DFT results

[DFT-LDA] alpha-CuInSe2 (remark: doubtful: it includes the strain energy of another functional's geometry): formation energy from the elements = -0.4 eV atom⁻¹; vs observed: formation enthalpy -200 kJ/mol
[DFT-LDA] epsilon-CoSi (remark: doubtful: it includes the strain energy of another functional's geometry): formation energy from the elements = -0.6 eV atom⁻¹; vs observed: formation enthalpy -100 kJ/mol (298 K)
[DFT (PBE)] LiNO3 in R-3c, #167, neutral interstitial O, 30-atom supercell: calculated widest DOS gap near the Fermi level EF = 2.363 eV, calculated gap between the highest occupied and lowest unoccupied levels = 2.363 eV
[PET-OMAD-S (machine-learned potential)] TiTaAl6 in P4/mmm, #123, substitutional Sc impurity at the Ti site, 1-in-4 doping, with +1% equibiaxial strain parallel to (001): ΔE_sub = 0.1 eV
[DFT (PBEsol)] Mg9Te8S in Cm, middle pair: pair interaction energy (negative = attractive) = -0.100 eV
[HSE06 hybrid DFT] gamma-P3N5 in Imm2: calculated min. direct gap = 4.855 eV
[r2SCAN meta-GGA] wurtzite ZnSe(10-10) surface in P63mc, #186, 7.0 Å thick film: electron affinity χ = 3.6 eV; vs observed: ZnSe (F-43m): electron affinity 4.09 eV (approximate value)
[DFT (PBEsol)] orthorhombic AgInS2(010) surface, 4.1 Å thick film: surface formation energy = 0.4 J/m²
[HSE03] ordered Al0.5Ga1.5O3 in Cm, #8: calculated VBM–CBM gap = 4.1 eV; vs observed: Al0.5Ga1.5O3 (alloy, monoclinic beta, C2/m): band gap 5.15 eV (film, XPS energy loss onset)
[PBE+U] ordered SrHf0.5Ti0.5O3(100) surface in I4/m, #87, 11.3 Å thick film: electron affinity χ = 2.6 eV
[rev-vdW-DF2] WMoS3Se in R3m, Br substituting for Se, under -1.5% of biaxial strain in the (0001) plane (on the ordered crystal's own axes), 1 in 4: a-axis length = 3.157 Å, c lattice constant = 38.06 Å, mean distance between the dopant and its 3 nearest neighbours = 2.652 Å, atomic volume change ΔΩ/Ω0 = 0.665 %
[DFT (PBEsol)] TiW7(010) surface in Cmmm, #65, 4.5 Å thick film: work function Φ = 4.7 eV